[GGA-PBEsol] Mg₂SiO₄ (#36), Zr_Mg center (4-fold site), 1/12 substitution (remark: doubtful: the moment doesn't fit the electron count, so bands are partly filled on this k-mesh): calculated width of the largest electronic gap close to EF = 4.434 eV, calculated ε(lowest unoccupied) − ε(highest occupied) = 0.000 eV [experiment: undoped Mg2SiO4 (forsterite, Pnma): band gap 8.7 eV (300 K, normal-incidence specular reflectance)]
[HSE06] calcium copper oxide (CaCu₂O₄) (#88): calculated width of the largest electronic gap close to EF = 2.034 eV, calculated ε(lowest unoccupied) − ε(highest occupied) = 2.034 eV
[GGA-PBEsol] 2H-AgAlO₂, Cu_Ag center, 1/8 substitution: calculated width of the largest electronic gap close to EF = 1.390 eV, calculated ε(lowest unoccupied) − ε(highest occupied) = 1.390 eV [experiment: undoped AgAlO2 (orthorhombic β, Pna21): band gap 2.95 eV]
[HSE06+D3(BJ)] InHS (#2), Sb_S center, 1/8 substitution: calculated width of the largest electronic gap close to EF = 1.199 eV, calculated ε(lowest unoccupied) − ε(highest occupied) = 0.387 eV, total magnetization of the cell = 1 μ_B, maximum spin magnetic moment on a single atom = 0.263 μ_B
[HSE06] ordered CdS₀.₂₅Se₀.₂₅Te₀.₅ (#121), As_S center, 1/4 substitution: calculated width of the largest electronic gap close to EF = 1.134 eV, calculated ε(lowest unoccupied) − ε(highest occupied) = 0.000 eV
[LDA] RbZnInAs2 (C2/m), Ga substituting for Zn, 1 in 6: calculated width of the largest electronic gap close to EF = 0.250 eV, calculated ε(lowest unoccupied) − ε(highest occupied) = 0.000 eV
[HSE06] Cs4In2S5 (P-1): calculated width of the largest electronic gap close to EF = 3.287 eV, calculated ε(lowest unoccupied) − ε(highest occupied) = 3.287 eV
[r²SCAN] Sc2MnS4 (C2/m): calculated width of the largest electronic gap close to EF = 1.302 eV, calculated ε(lowest unoccupied) − ε(highest occupied) = 1.302 eV
[N12] indium aluminum selenide (InAlSe₃) (#9): calculated width of the largest electronic gap close to EF = 1.103 eV, calculated ε(lowest unoccupied) − ε(highest occupied) = 1.103 eV
[HSE06] half-Heusler LiZnAs: calculated width of the largest electronic gap close to EF = 1.599 eV, calculated ε(lowest unoccupied) − ε(highest occupied) = 1.599 eV [experiment: band gap 1.5 eV (direct)]
[HSE06] MgCu₂SiSTe₃ (#8), I_Te center (site 1 of 2), 1/12 substitution: calculated width of the largest electronic gap close to EF = 0.829 eV, calculated ε(lowest unoccupied) − ε(highest occupied) = 0.829 eV, total magnetization of the cell = 1 μ_B, maximum spin magnetic moment on a single atom = 0.245 μ_B
[HSE06] gamma-GaSe: calculated width of the largest electronic gap close to EF = 1.847 eV, calculated ε(lowest unoccupied) − ε(highest occupied) = 1.847 eV [experiment: band gap 2.0 eV]